First-principles data

La2Pd3TiGe4 (P-4m2)
functional: DFT-HSE06
density of states within about 0.4 eV of the Fermi energy: 0.368 states/eV per atom

TiPdGe (#187)
functional: DFT-r2SCAN
V/N: 15.4 Å³/atom
measured: TiPdGe (P-62m): volume = 15.52 Å³/atom (293 K, diffraction)

VCo5Zn2 (#139), neutral zinc monovacancy (v(Zn)), 32-atom simulation cell
functional: DFT-r2SCAN
remark: doubtful
density of states within about 0.4 eV of the Fermi energy: 0.678 states/eV per atom
spin polarization around the Fermi energy: -60.33 %
total spin moment ms of the cell: 23.15 μB
largest local spin magnetic moment μ_spin: 1.584 μB

Sr3ScTa2O9 (#164), neutral scandium on the strontium site (Sc(Sr)) (site 2 of 2), 30-atom simulation cell
functional: DFT-r2SCAN
mean radial displacement of the defect's first coordination shell (positive outward): 0.012 Å
maximum change in position of a host atom: 0.084 Å

BaAgSbSe3 (#11)
functional: optB88-vdW
electron effective mass: 0.26 m₀

Nb2Pd9Bi (#123), tungsten substitutional on niobium (W(Nb)), 1 out of 4
functional: r2SCAN+SOC
density of states within about 0.4 eV of the Fermi energy: 0.741 states/eV per atom

CrB-type vanadium monoboride, (100) face, film 4.5 angstroms in thickness
functional: DFT-PBEsol
specific surface energy: 4.75 J/m^2

RbNaTeBr6 (P312), neutral Rb interstitial, 27-atom cell
functional: DFT-r2SCAN
calculated largest energy gap near the Fermi level: 2.239 eV
calculated E_gap (HOMO-LUMO): 0.000 eV

Ag6BiSbS4Se4 (#1)
functional: DFT (LDA)
remark: doubtful: it includes the strain energy of another functional's geometry
Ag3SbS2Se2–Ag3BiS2Se2 mixing energy (C2 endmembers as reference): 7.924 meV per atom

Sc5NiAg4 (P4/mmm)
functional: DFT-PBEsol
incompressibility: 96 GPa

YbBi2O4Cl (#123), neutral oxygen monovacancy (V(O)), 32 atoms per supercell, pure elements as reference
functional: DFT-PBEsol
energy of formation: -0.20 eV

TiPt (#123), neutral platinum monovacancy (V(Pt)), 32-atom simulation cell
functional: DFT-HSE06
density of states within about 0.4 eV of the Fermi energy: 0.758 states/eV per atom